First-principles data

| Compound | Space group | System | Theory | Remark | Result | experiment |
|---|---|---|---|---|---|---|
| ScLuAl₂O₆ | #164 | - | MACE-MPA-0 (machine-learned potential) | - | bulk modulus B 183 GPa | - |
| LuTaO4 | P2/c | - | BLYP | - | formation energy per atom -3.53 eV/atom | - |
| Gd₂GaAlO₆ | #148 | - | MACE-MPA-0 (machine-learned potential) | without LO-TO splitting | highest-frequency Γ mode without LO–TO splitting 713 cm^-1 | - |
| WC-type niobium nitride | - | - | DFT-LDA | - | density of states within about 0.2 eV of the Fermi energy 0.122 states/eV per atom | - |
| Ge₁₁Sn | #8 | - | SevenNet-0 (machine-learned potential) | - | G_Hill 9.97 GPa; modulus of elasticity (Hill average) 27.69 GPa; ν_H 0.389; empirical-model Hv 1.505 GPa; polycrystalline longitudinal sound velocity 3.275 km/s; polycrystalline transverse sound velocity 1.395 km/s | - |
| CoSbO₄ | #119 | biaxial ε_∥ = +0.8%, (100) plane | DFT (PBE) | doubtful | maximum local spin moment 0.943 μB | - |
| In₃GaTe₄ | #121 | - | DFT (PBEsol) | without LO-TO splitting | highest-frequency Γ mode without LO–TO splitting 198 cm^-1 | - |
| FeZn13 | C2/m | - | DFT (PBE) | - | density of states within about 0.4 eV of the Fermi energy 0.280 states/eV per atom | - |
| HfMo₂N₃ | #187 | - | DFT (PBEsol) | - | V/N 10.4 A^3/atom | - |
| In₄SeS₃ | #1 | - | PBE+D3(BJ) | - | formation energy per atom -0.56 eV/atom | - |
| PbSi₅Ge₆ | #156 | - | r2SCAN meta-GGA | - | a 3.973 Å; lattice parameter c 19.96 Å; ρ_calc 4.768 g/cc; nearest-neighbor distance averaged over all atoms 2.430 Å; shortest Si–X distance (X in the first shell) 2.382 Å; distance from silicon to the furthest atom in its first coordination sphere 2.426 Å | - |
| rocksalt silver bromide | #225 | 1.5 GPa | GW (G₀W₀@PBE) | - | computed band gap 1.79 eV | AgBr (Fm-3m) at ambient pressure: band gap 2.5 eV (powder, UV-vis diffuse reflectance) |